Calculated properties

crystal; symmetry; system; method; remark; result; measured
TiSi3O8; I-42d; I-4 order; r²SCAN+D3(BJ)-ATM; -; formation energy from the elements -3.04 eV/atom; -
trigonal ordered GaAs0.5Sb0.5; P3m1; -; LDA; -; lowest ω_opt(Γ) (< 0 if imaginary) 47.05 1/cm; -
monoclinic La4S5O; Cm; -3.6% isotropic strain within the (001) plane; GGA-PBE; -; "lattice parameter a 16.50 angstrom; cell parameter along the b axis 4.134 angstrom; c-axis lattice parameter 8.112 angstrom; ρ 4.863 g/cm3; nearest-neighbor distance averaged over all atoms 2.673 angstrom; shortest bond length from S to its first coordination sphere 2.783 angstrom"; -
TaWNb2P4; Amm2; on the lattice of TaWMo2P4; AM05; -; N(E) within ~0.2 eV of EF 0.289 states/eV per atom; -
monoclinic NaAgAl2S4; C2/m; external pressure of 1 GPa; GGA-PBEsol; doubtful; direction-averaged hole mass mh (harmonic mean) 0.640 m_0; -
orthorhombic CoNi2B3; Cmcm; -; MACE-MPA-0 (machine-learned potential); -; bulk modulus B0 255 GPa; -
trigonal HgGeNAs; P3m1; -; GGA-PBE; -; formation energy from the elements 0.42 eV/atom; -
A15 Ti3Ir; Pm-3n; -; GGA-PBE; -; "lattice parameter a 5.016 angstrom; ρ 8.837 g/cm3; nearest-neighbor distance averaged over all atoms 2.582 angstrom"; a = 5.012 Å (experimental value quoted from ICSD 641115)
hexagonal YTaSe2Te2; P-6m2; -; LDA; -; N(E) within ~0.2 eV of EF 0.920 states/eV per atom; -
monoclinic ZnCd2Hg3S3Te3; Cm; -; r²SCAN; -; calculated electronic band gap 0.00 eV; -
tetragonal Mn6PbGeC2; P4/mmm; -; MACE-MPA-0 (machine-learned potential); -; C44 56.12 GPa; -
Ba2HfPbO6; P4/mmm; -; SevenNet-l3i5 (machine-learned potential); -; atomic volume 15.6 Å³/atom; -
monoclinic ordered Ga0.5Al0.5As0.5P0.5; Cm; -; HSE06@PBE; -; calculated smallest direct gap 2.373 eV; -
Sn6SSe2Te3; C2/m; +1% biaxial strain in the (001) plane; GGA-PBEsol; -; "energy difference ΔE with respect to the unstrained lattice 1.223 meV/atom; mean in-plane stress σ∥ (positive = tensile) 0.709 GPa"; -
bcc Mo; -; -; GGA-PBE; -; "N(E) within ~0.2 eV of EF 0.630 states/eV per atom; Fermi-surface average of vF 7.780 10⁵ m/s; GH 119.3 GPa; Hill Young's modulus EH 310.2 GPa; C11 458.7 GPa; C12 158.6 GPa"; shear modulus 121 GPa (bcc), Young's modulus 343 GPa (single crystal or bulk), C11 463 GPa (bcc, single crystal, 300 K), C12 176 GPa (single crystal, 293 K, ultrasonic)
tetragonal RhNiAl2; P4/mmm; -1.2% isotropic strain within the (001) plane; GGA-PBEsol; -; "lattice parameter a 2.895 angstrom; c-axis lattice parameter 5.908 angstrom; ρ 7.227 g/cm3; nearest-neighbor distance averaged over all atoms 2.507 angstrom; shortest bond length from Al to its first coordination sphere 2.488 angstrom; largest Al–ligand distance in the first coordination shell 3.079 angstrom"; -
orthorhombic WVC2; Pmm2; -; optB88-vdW; -; atomic volume 10.0 Å³/atom; -
Mg3CdZn2Te6; P3m1; -; GGA-PBE; -; Debye temperature from elastic constants 186.8 K; -
tetragonal Li2CuS2; I-4; -; GGA-PBE; -; formation energy from the elements -0.77 eV/atom; -
rhombohedral Pb4Sn3Se7; R3m; -; LDA; -; formation energy from the elements -0.49 eV/atom; -
B2 TiZn; Pm-3m; -; GGA-PBEsol; -; N(E) within ~0.4 eV of EF 0.712 states/eV per atom; -
hexagonal LuCuSn; P63mc; -0.8% isotropic strain within the (10-10) plane; PET-OMAD-S (machine-learned potential); -; atomic volume 19.8 Å³/atom; -
ordered Sn0.5Ge0.5Se; -; isolated sheet, εyy = +3.2%, other strain components zero, y in-plane and ⊥ shortest lattice vector; GGA-PBEsol; without LO-TO splitting; top zone-centre optical mode 226 1/cm; -
orthorhombic Pt10AuAlP2; Pmmm; +0.75% isotropic strain within the (001) plane; MACE-MPA-0 (machine-learned potential); -; atomic volume 15.6 Å³/atom; -